At the DFT (r2SCAN) level, the (112) facet of Os$_2$Re$_2$ZrY (Cmc2$_1$, No. 36) shows an E$_{surf}$ of 2.6 J/m^2.
At the r2SCAN+U, scaled to measurement level, Mg$_3$Ca$_3$Te$_2$O$_{12}$ (Ia$\bar{3}$d, No. 230) (ion: Mn2+, site: Ca) shows a r2SCAN+U-derived photon energy of Mn(II) emission of 1.94 eV.
At the DFT (r2SCAN) level, a He interstitial in Al$_4$Ti$_8$CN$_3$ (P$\bar{3}$m1, No. 164) shows a difference in total cell magnetic moment (with minus without one interstitial He atom) of 0.00 μ_B.
According to DFT (r2SCAN), CsTh6Al9Si7As2 (P-6m2) has a bulk modulus K of 80 GPa.
According to r2SCAN+rVV10, the (101) facet of needle-like HfSrSe$_3$ has an E$_{surf}$ of 0.7 J/m^2.
According to DFT (r2SCAN), Al$_2$BiPbO$_5$F (P4$_2$/m, No. 84) has a magnetic moment per atom of 0.0 μB per atom.
According to r2SCAN+rVV10, AlGaNa$_2$Te$_4$ (I$\bar{4}$2m, No. 121) has a formation energy of -0.8 eV/atom.
According to DFT (r2SCAN), K3B6O10Br (R3m) has a modulus of elasticity in shear of 37 GPa and a modulus of elasticity of 92 GPa.
According to DFT (r2SCAN), the (001) facet of NiNbSi (Pnma, No. 62) (non-spin-polarized) has an E$_{surf}$ of 2.9 J/m^2.
According to DFT (r2SCAN), Ta$_2$AgSe$_4$ (Pmc2$_1$, No. 26) has a density ρ of 8.10 g/cc, a decomposition energy (negative if stable) of 44 meV atom⁻¹, a cohesive energy E$_c$ of 4.89 eV/atom and a DOS(E$_F$) of 0.07 per eV per atom.
According to hybrid DFT (HSE06), SrLaYScO5Cl (P4/nmm) has a calculated minimum direct band gap of 5.59 eV.
According to QSGW, BeNaN (Cmce, No. 64) has an E$_g$^dir (QSGW) of 4.44 eV.
At the DFT (r2SCAN) level, Ag3Zn8AuSc4O16 (P-3m1) shows a magnetic moment per atom of 0.0 μB per atom.
At the r2SCAN+U level, V$_2$CuCs$_2$O$_8$ (P2$_1$, No. 4) shows a modulus of elasticity in shear of 9 GPa and a modulus of elasticity of 24 GPa.
According to DFT (r2SCAN), TiZr$_{30}$CrO$_{15}$N$_{33}$ (P1, No. 1) has a calculated minimum direct band gap of 1.02 eV.
According to DFT (r2SCAN), the (010) facet of Nb$_2$Ta$_{15}$Ti$_2$Bi$_5$O$_{54}$ (P1, No. 1) (remark: perhaps lowered by a distortion) has an E$_{surf}$ of 0.9 J/m^2.
According to DFT (r2SCAN), Sr3W2O9 (C2/c) has a density ρ of 7.10 g/cc, a decomposition energy (negative if stable) of 20 meV atom⁻¹ and a cohesive energy E$_c$ of 6.27 eV/atom.
At the r2SCAN+rVV10 level, Hg2Ta2O7 (Fd-3m) shows an average volume per atom of 13 Å³/atom.
As measured, TaYSr2O6 (P21/c) has a band gap of 4.7 eV (powder, diffuse reflectance). According to PBE0, double perovskite TaYSr$_2$O$_6$ has an E$_g$ (PBE0) of 6.26 eV.
According to DFT (r2SCAN), Au$_3$Hf (Pmmn, No. 59) has a formation energy of -0.5 eV/atom.
At the hybrid DFT (HSE06) level, Mg$_3$Gd$_4$CaLi$_3$NaSi$_4$O$_{16}$F$_8$ (C2, No. 5) (remark: the magnetic order is undecided) shows a magnetic moment per atom of 0.0 μB per atom.
At the the study of a defect (r2SCAN, along one configuration coordinate) level, a substitutional Al impurity at the Si site in Ge$_2$SiN$_4$ (R$\bar{3}$, No. 148) shows a width of the acceptor-related luminescence band at room temperature of 0.57 eV and a defect Huang-Rhys factor S of 10.9.
At the DFT (r2SCAN) level, Sr2Bi3FeO12 (P-31m) shows a density ρ of 6.40 g/cc and a cohesive energy E$_c$ of 4.27 eV/atom.
According to DFT (r2SCAN), the (001) facet of Cd$_2$Ru$_3$Ta$_2$ (I4/mmm, No. 139) has an E$_{surf}$ of 0.6 J/m^2.